Calculated properties

CoCuSn2 (Pnnm); SevenNet-0 (machine-learned potential) (remark: without LO-TO splitting); highest zone-center phonon: 229 cm⁻¹
CoLiF4 (P2_1/c, monoclinic); PBE+U; largest spin moment on one atom: 3.240 μB; vs measured: ordered moment = 3.62 μB (for Co, 2 K, neutron powder diffraction)